Simulation summary

| crystal | symmetry | theory | remark | volume [Å³/atom] | expt. |
|---|---|---|---|---|---|
| CoOPtSe | R3m, #160 | PET-OMAD-S (machine-learned potential) | - | 13.3 | - |
| ordered Cs₀.₅K₀.₅NbO₃ | P4/mmm, #123 | r2SCAN+rVV10 | - | 13.3 | - |
| MgCd5O6 | P31m | DFT-PBEsol | - | 15.5 | - |
| TaTi2NbO8 | Pmmm | DFT-PBEsol | doubtful | 11.0 | - |
| ordered Ba₀.₅Ca₀.₅TiO₃ | P4/mmm, #123 | MACE-MPA-0 (machine-learned potential) | - | 12.4 | - |
| ordered In₀.₅Al₀.₅As₀.₂₅P₀.₅Sb₀.₂₅ | Pm, #6 | DFT-PBEsol | - | 25.5 | - |
| AuCd | R-3m | DFT-PBEsol | - | 18.3 | AuCd (Pm-3m): volume 18.30 Å³/atom (diffraction) |
| C₂FeNiO₆ | R3̄, #148 | CHGNet 0.3.0 (machine-learned potential) | - | 9.8 | - |
| MoP | P-6m2 | PET-OMAD-S (machine-learned potential) | - | 14.1 | volume 14.35 Å³/atom (diffraction) |
| ordered CdSe₀.₅Te₀.₅ | P3m1, #156 | DFT-PBEsol | - | 31.1 | - |
| Pb2SSe | R-3m | PET-MAD-S 1.6 (machine-learned potential) | - | 28.1 | - |
| Ge₂NiPd | Pmn2₁, #31 | DFT-PBEsol | - | 14.6 | - |
| C₃Ge₂Si₃ | Cmm2, #35 | PET-OMat-S (machine-learned potential) | - | 13.5 | - |
| Al₄Li₉ | P1̄, #2 | PET-MAD-S 1.6 (machine-learned potential) | - | 16.8 | Al4Li9 (C2/m): volume 17.16 Å³/atom (298 K, diffraction) |
| Al₂GaO₆Y | R32, #155 | MACE-MPA-0 (machine-learned potential) | - | 10.0 | - |
| Ni₅Pt | Cmmm, #65 | DFT-PBE | - | 11.8 | - |
| MgHg2ZnTe4 | I-4 | DFT-PBE | - | 34.1 | - |
| Sr6Ca5La3 | Pm | PET-OMAD-S (machine-learned potential) | - | 43.3 | - |
| Mo3CrN4 | P-3m1 | DFT-PBE | doubtful | 9.6 | - |
| ordered Ba₀.₅Sr₀.₅PbS₂O₈ | Pm, #6 | DFT-PBE | - | 14.1 | - |
| gamma-indium(II) selenide | - | DFT (LDA) | - | 27.9 | - |
| AgCuS (copper silver sulfide) | Cmcm, #63 | DFT-PBE | - | 19.3 | volume 18.00 Å³/atom (diffraction) |
| IKO₄ | I4₁/a, #88 | DFT-PBE | - | 18.6 | volume 17.49 Å³/atom (diffraction) |
| CdInAlO4 | Imma | SevenNet-0 (machine-learned potential) | - | 12.6 | - |
| NiB (nickel monoboride) | Cmcm, #63 | DFT-PBEsol | - | 7.8 | volume 8.02 Å³/atom (diffraction) |
| ordered Mg₀.₅Hg₀.₅Se₀.₂₅Te₀.₇₅ | Pm, #6 | DFT-PBEsol | - | 32.4 | - |
| CaAg | Cmcm | DFT-PBE | - | 27.4 | volume 27.05 Å³/atom (diffraction) |
| FLi₄N | I4₁/a, #88 | PBEsol+D3 | - | 9.5 | - |
| Fe3Co | Cmmm | MEAM (force field) | - | 11.6 | - |
| ordered Ba₀.₂₅Sr₀.₇₅SnO₂ | P1, #1 | DFT-PBEsol | - | 17.6 | - |
| AlIn₂N₄Y | Cm, #8 | DFT-PBEsol | - | 11.9 | - |
| ordered Zr₀.₅Ti₀.₅O₂ | C2/m, #12 | DFT-PBEsol | - | 13.3 | - |